W2Mo2S3Se5 (space group #156) (under biaxial strain of -1.5% in the (0001) plane) was studied in PBE+D3(BJ), where its electron effective mass m* equals 0.49 mₑ.

Within HSE06@PBE, cubic perovskite lead metastannate is found to have a calculated VBM–CBM gap of 2.72 eV. When PbSnO3 (Fd-3m) is measured, the band gap is 2.8 eV (powder, UV-vis diffuse reflectance).

Within SCAN, KLiNb2O6 (space group R3m) (remark: doubtful) is found to have a directional harmonic mean hole mass ⟨1/mh*⟩⁻¹ of 2.076 mₑ.

ZrSi2O6 (space group #21) (-2% strain applied along the [010] axis) was studied in HSE06@PBE, where its calculated VBM–CBM gap equals 6.77 eV.